Calculated properties

Ge3Si3N8 [P-6], at 10 GPa by GGA-PBE -> lattice constant a 7.786 Å, lattice parameter c 2.986 Å, crystal density 4.388 g/cc, average nearest-neighbor distance 1.758 Å
Al$_{2}$InGaO$_{6}$ [R3, No. 146] by GGA-PBE -> lattice constant a 5.069 Å, lattice parameter c 13.49 Å, crystal density 5.549 g/cc, average nearest-neighbor distance 1.926 Å, shortest Al–neighbor distance in the first coordination shell 1.888 Å, distance from Al to its farthest first-shell neighbor 2.011 Å
BaAl$_{2}$Si$_{2}$ [Pnma, No. 62], -0.75% (001) biaxial strain by GGA-PBE -> lattice constant a 10.02 Å, cell length b 4.230 Å, lattice parameter c 10.95 Å, crystal density 3.541 g/cc, average nearest-neighbor distance 2.679 Å, shortest Si–neighbor distance in the first coordination shell 2.508 Å; vs experiment: BaAl2Si2 (Pnma): a = 10.081, b = 4.227, c = 10.874 Å (90 K, diffraction, on the paper's own axes)
MoAg [Cmmm, No. 65] by GGA-PBE (remark: doubtful) -> lattice constant a 3.465 Å, cell length b 4.038 Å, lattice parameter c 4.699 Å, distance from Ag to its farthest first-shell neighbor 3.098 Å
SnMgO$_{2}$ [P4mm, No. 99], at a pressure of 3 GPa by PBE+D3(BJ) (remark: doubtful) -> lattice constant a 3.835 Å, lattice parameter c 4.190 Å
ScTaO$_{4}$ [P-1, No. 2], uniaxial [100] strain of +1.5% by GGA-PBEsol -> lattice constant a 5.050 Å, cell length b 5.087 Å, lattice parameter c 5.181 Å, crystal density 7.357 g/cc, average nearest-neighbor distance 1.988 Å, shortest Sc–neighbor distance in the first coordination shell 2.073 Å
Ta$_{2}$NbMoC$_{4}$ [C2/m, No. 12], +0.75% (100) biaxial strain by GGA-PBEsol -> lattice constant a 10.29 Å, cell length b 3.142 Å, lattice parameter c 5.464 Å, crystal density 11.44 g/cc, average nearest-neighbor distance 2.196 Å, shortest Mo–neighbor distance in the first coordination shell 2.218 Å
W$_{2}$MoS$_{3}$Se$_{3}$, freestanding sheet, uniaxial strain ε$_{yy}$ = +1.2%, y in-plane and ⊥ shortest lattice vector by r²SCAN -> lattice constant a 3.244 Å, cell length b 17.07 Å, average nearest-neighbor distance 2.449 Å, thickness between the outermost atoms 3.389 Å, shortest Se–neighbor distance in the first coordination shell 2.528 Å, distance from Se to its farthest first-shell neighbor 2.557 Å
Na$_{2}$ZrWS$_{4}$ [P-6m2, No. 187], +1.5% (11-20) biaxial strain by GGA-PBE -> lattice constant a 3.550 Å, lattice parameter c 14.35 Å, crystal density 4.835 g/cc, average nearest-neighbor distance 2.600 Å, shortest Zr–neighbor distance in the first coordination shell 2.605 Å, distance from Zr to its farthest first-shell neighbor 2.623 Å
CrMnO$_{4}$ [Cmmm, No. 65], uniaxial [001] strain of +0.8% by GGA-PBE -> lattice constant a 6.269 Å, cell length b 6.275 Å, lattice parameter c 2.913 Å, crystal density 4.953 g/cc, average nearest-neighbor distance 1.903 Å, shortest O–neighbor distance in the first coordination shell 1.902 Å
HfTiSi2 [Pmc21], -2.4% uniaxial strain along [100] by GGA-PBEsol -> lattice constant a 3.608 Å, cell length b 5.125 Å, lattice parameter c 6.761 Å, crystal density 7.506 g/cc, average nearest-neighbor distance 2.504 Å, shortest Hf–neighbor distance in the first coordination shell 2.610 Å
CuMnO$_{2}$F$_{2}$ [P2$_{1}$/c, No. 14] by PBE+U -> lattice constant a 7.276 Å, cell length b 5.005 Å, lattice parameter c 7.189 Å, interaxial angle β in the conventional cell 102.2 degrees
MnP-type VAs, +3% (010) biaxial strain by GGA-PBE -> lattice constant a 6.043 Å, cell length b 3.245 Å, lattice parameter c 6.460 Å, crystal density 6.600 g/cc, average nearest-neighbor distance 2.467 Å, shortest V–neighbor distance in the first coordination shell 2.467 Å; vs experiment: VAs (Pnma): a = 5.85, b = 3.366, c = 6.289 Å (powder X-ray diffraction, on the paper's own axes); unstrained VAs (Pnma): density = 6.28 g/cm³
Au$_{2}$CuSn$_{3}$ [P6$_{3}$/mcm, No. 193] by GGA-PBEsol -> lattice constant a 7.366 Å, lattice parameter c 5.393 Å, crystal density 10.66 g/cc, average nearest-neighbor distance 2.685 Å, shortest Cu–neighbor distance in the first coordination shell 2.680 Å, distance from Cu to its farthest first-shell neighbor 2.696 Å
CdAuP$_{3}$ [C2/m, No. 12], -2% (010) biaxial strain by GGA-PBEsol -> lattice constant a 6.147 Å, cell length b 14.98 Å, lattice parameter c 4.750 Å, crystal density 6.923 g/cc, average nearest-neighbor distance 2.310 Å, shortest P–neighbor distance in the first coordination shell 2.194 Å
CdGeAs2 [Amm2], +2% biaxial strain in the (001) plane by GGA-PBE -> lattice constant a 8.652 Å, cell length b 8.554 Å, lattice parameter c 11.78 Å, crystal density 5.102 g/cc, average nearest-neighbor distance 2.528 Å, shortest Ge–neighbor distance in the first coordination shell 2.472 Å; vs experiment: unstrained CdGeAs2 (chalcopyrite, I-42d): density = 5.6 g/cm³ (pycnometric)